| Compound | Symmetry | System | Functional | Remark | Result | experimental value |
|---|---|---|---|---|---|---|
| cadmium(II) chloride (CdCl2) | R-3m | -0.75% [1-100] uniaxial strain | PET-OMat-S+D3(BJ) (machine-learned potential) | without LO-TO splitting | highest phonon wavenumber at q = 0 (without LO–TO splitting) 221 cm-1 | - |
| Ta5MoN6 | P-6m2 | +1.2% biaxial strain in the (0001) plane | DFT-PBEsol | - | computed bandgap energy 0.0 eV | - |
| silicon(IV) selenide (SiSe2) | I-42d | - | PBE+D3 | - | atomic volume 26 Å³/atom | SiSe2 (Ibam): volume 28.28 Å³/atom (diffraction) |
| Co3Ni3Cd2N2 | P4mm | - | BLYP | - | density of states N(E) averaged over approximately EF ± 0.2 eV 0.643 states/eV per atom; DOS spin polarization near EF -27.44 %; max. atomic spin moment ms 1.072 μB | - |
| ordered Na0.5Li0.5Se | P63/mmc | at the lattice parameters of NaLiS2 | DFT-r2SCAN | - | ⟨dNN⟩ 2.602 Å; average distance from the Se site to its first coordination shell 2.443 Å | - |
| GeTaVS6 | - | freestanding sheet, in-plane uniaxial ε = +3%, ⊥ shortest lattice translation | DFT (LDA) | - | strain energy per atom 6.554 meV per atom; uniaxial stress as force per unit width (positive for tension) 2.044 N/m | - |
| γ-gallium(II) selenide | R3m | ε_biax = +1.2% in the (0001) plane | r2SCAN+D3(BJ) | - | length of lattice vector a 3.799 Å; unit cell dimension c 23.89 Å; ρ 4.961 g cm⁻³; ⟨dNN⟩ 2.450 Å; minimum first-shell distance around Ga 2.431 Å; maximum first-shell Ga–neighbour separation r_max 2.470 Å | unstrained GaSe (3-layer polytype, R3m): a = 3.75, c = 24 Å; unstrained GaSe (hexagonal, layered): density 5.03 g/cm³ |
| scheelite-type strontium tungsten oxide | - | - | DFT-PBEsol | doubtful | hole conductivity effective mass (directional harmonic mean) 2.404 m_0 | - |